DFT results

- LiNaNb2Se6 (R32), P = 6 GPa: PW91 computed VBM–CBM gap 0.00 eV
- M'-O4TaY, (100) plane strained biaxially by +3%: PBE0@PBE computed VBM–CBM gap 6.67 eV [measured: O4TaY (P2/c): optical gap = 5.1 eV (at an unstated temperature, from absorption and luminescence, on a powder)]
- Si2GeSn (Pmm2), +3% shear strain between [100] and [001]: PBE0 computed VBM–CBM gap 1.12 eV
- MgZnSiO4 (Imma): GGA-PBEsol computed VBM–CBM gap 2.74 eV
- GaNi3SbZn3 (Amm2), P = 8 GPa: LDA computed VBM–CBM gap 0.00 eV
- ordered Cd0.5Zn0.5As2 (F222): HSE computed VBM–CBM gap 0.91 eV
- Ni2GeSi (P21/m): r2SCAN+rVV10 computed VBM–CBM gap 0.00 eV
- wurtzite SZn: PBE0@PBE computed VBM–CBM gap 3.96 eV [measured: band gap = 3.91 eV (2H, 2 K, gap at Gamma)]
- AlInO3 (R32): HSEsol computed VBM–CBM gap 3.86 eV
- Ba3NSb (Pm-3m), same cell size and shape as Sr3NSb: PBE0 computed VBM–CBM gap 0.78 eV
- ordered Ge0.625Si0.375 (P3m1), (0001) plane strained biaxially by +2.4%: GFN1-xTB (tight binding) computed VBM–CBM gap 0.17 eV
- TaSi (P63/mmc), at 1.5 GPa: GGA-PBEsol computed VBM–CBM gap 0.00 eV
- K2BaSnO4 (C2/m), +2.4% biaxial strain in the (100) plane: GGA-PBEsol computed VBM–CBM gap 1.53 eV
- CaPb2 (P6_3/mmc), same cell size and shape as CaIn2: rev-vdW-DF2 computed VBM–CBM gap 0.00 eV
- Cd4Se3S (P-43m): r²SCAN computed VBM–CBM gap 1.12 eV
- W4S7Te (Cm), +1.6% uniaxial strain along [100]: GW (G0W0@PBE) computed VBM–CBM gap 1.28 eV